DFT results

trigonal Se [P3221] by PET-OMat-S (machine-learned potential) (remark: without LO-TO splitting) => highest phonon wavenumber at q = 0 (without LO–TO splitting) 226 cm⁻¹ [measured: highest zone-centre phonon 237 cm⁻¹ (trigonal selenium, single crystal, A1, Raman)]
Mg2CuZnO4 [Amm2] by PBE => V/N 12.7 Å3/atom
monoclinic HfZrTi2O8 [C2/m] by r2SCAN => electron effective mass 1.28 m_0
A-site-ordered spinel CuInCr4S8 by PBE => highest spin moment of any atom 2.705 μB [measured: ordered moment 2.54 μB (A-site ordered spinel (breathing pyrochlore), for Cr, 2 K, powder neutron diffraction)]
cubic LaCoO3 [Pm-3m], at 10 GPa by r2SCAN+rVV10 (remark: doubtful) => highest spin moment of any atom 0.000 μB
rhombohedral GaLuO3 [R3c] by MACE-MPA-0+D3(BJ) (machine-learned potential) => formation energy from the elements -2.97 eV/atom
tetragonal SnTiO4 [I41/amd] by r2SCAN0 => calculated smallest direct gap 5.622 eV
orthorhombic PbZnSSe [Pmm2] by PET-OMat-S (machine-learned potential) (remark: without LO-TO splitting) => highest phonon wavenumber at q = 0 (without LO–TO splitting) 306 cm⁻¹
orthorhombic InAlAsSb [Pmm2], fixed InGaAsSb cell by PET-OMat-S (machine-learned potential) => Hill shear modulus 26.20 GPa, VRH-averaged elastic modulus E 66.44 GPa
rhombohedral Sn3Ge7 [R3m], (0001) in-plane biaxial strain of +0.75% by PBEsol => calculated energy band gap 0.00 eV
rhombohedral Si7Ge3Sn4 [R3m], (10-10) in-plane biaxial strain of +3% by r2SCAN => DOS within ~0.4 eV of EF 0.128 states/eV per atom
hexagonal Fe2Se3O9 [P63/m] by PBE+U => cell parameter a 8.143 angstrom, cell parameter along the c axis 7.498 angstrom [measured: a = 7.872, c = 7.326 Å (single crystal, single-crystal X-ray diffraction)]
rhombohedral Ag2TaNbO6 [R3] by HSE06@PBE => calculated energy band gap 3.99 eV
monoclinic As3SbSeTe5 [Cm] by HSE06@PBE => calculated energy band gap 0.57 eV
monoclinic GaAl2As2Sb [Cm] by GW (G0W0@PBE) => calculated smallest direct gap 1.456 eV
CdSn3O4, two-dimensional (2D) nanosheet by HSE06@PBE (remark: doubtful) => EA 2.49 eV
rhombohedral MgZnTe2 [R3m] by LDA => crystal density 4.820 g/cm3, avg. NN distance rNN 2.644 angstrom, cell parameter a 4.361 angstrom, cell parameter along the c axis 21.64 angstrom, mean distance between the magnesium site and the 4 closest atoms 2.731 angstrom
trigonal Zn6SSe2Te3 [P3m1] by Stillinger-Weber (force field) => K0 83 GPa
trigonal InAl5Sb6 [P31m], (10-10) in-plane biaxial strain of +2.4% by MACE-MPA-0+D3(BJ) (machine-learned potential) => ΔE vs. the undeformed cell 9.808 meV/atom, mean in-plane stress (negative in compression) 2.169 GPa
ReO3-type WO3, under biaxial strain of +1% in the (001) plane, other dimensions fixed by r2SCAN => ΔE vs. the undeformed cell 5.547 meV/atom, mean in-plane stress (negative in compression) 6.728 GPa
YGa2InN4 [I-4m2], on the lattice of YSc2InN4 by PBEsol => avg. NN distance rNN 2.169 angstrom, mean distance between the gallium site and the 6 closest atoms 2.254 angstrom
tetragonal Ga2S2Te [I41md] by PBEsol => calculated energy band gap 1.99 eV
Fe3Pt2Pd3 [P-4m2] by PBEsol (remark: doubtful: it includes the strain energy of another functional's geometry) => formation energy from the elements -0.09 eV/atom
tetragonal GeYSbS4 [I-4m2], fixed GeBiSbS4 cell by RPBE => calculated energy band gap 0.00 eV